DFT results

trigonal WMo₂O₈ (P3̄m1)
functional: LAK
remark: doubtful: it includes the strain energy of another functional's geometry
E_form: -2.19 eV atom⁻¹

α-GeTe (R3m), +3% shear strain between [1-100] and [11-20]
functional: MACE-MPA-0 (machine-learned potential)
E_strained − E_unstrained: 2.101 meV/atom
shear stress τ: 0.786 GPa

triclinic C₄H₅N₃O₂ (P1), P = 6 GPa
functional: r²SCAN+D3(BJ)
ΔV/V0: -18.40 %

tetragonal Mo₄Al (I4/m)
functional: hybrid DFT (HSE06)
remark: without LO-TO splitting
top zone-centre optical mode: 329 cm^-1

tetragonal SiS2 (I-42d), at 3 GPa
functional: hybrid DFT (HSE06)
cell parameter a: 5.326 Å
unit-cell parameter c: 8.710 Å
D_calc: 2.479 g/cm3
mean nearest-neighbor separation: 2.122 Å
shortest center-to-vertex distance in the S coordination polyhedron: 2.122 Å
maximum distance from S to its first-shell neighbors: 2.122 Å
experimental value: SiS2 (I-42d) at ambient pressure: a = 5.42, c = 8.718 Å (X-ray diffraction); SiS2 (Ibam) at ambient pressure: density 2 g/cm³

tetragonal HfZrSi₂ (P4/mmm)
functional: SevenNet-l3i5 (machine-learned potential)
average volume per atom: 19.5 Å³/atom

tetragonal UFe₂P₂ (P4/nmm)
functional: DFT-PBEsol
cell parameter a: 3.862 Å
unit-cell parameter c: 8.814 Å
D_calc: 10.40 g/cm3
mean nearest-neighbor separation: 2.348 Å
shortest center-to-vertex distance in the U coordination polyhedron: 2.914 Å
maximum distance from U to its first-shell neighbors: 3.400 Å

trigonal Ba₃Mn₂FeO₉ (P3m1)
functional: MACE-MPA-0 (machine-learned potential)
remark: doubtful
modulus of rigidity (Hill average): 70.19 GPa
VRH Young's modulus: 174.8 GPa
stiffness matrix element C11: 217.4 GPa
stiffness matrix element C12: 68.61 GPa
stiffness matrix element C13: 56.48 GPa
stiffness matrix element C33: 231.7 GPa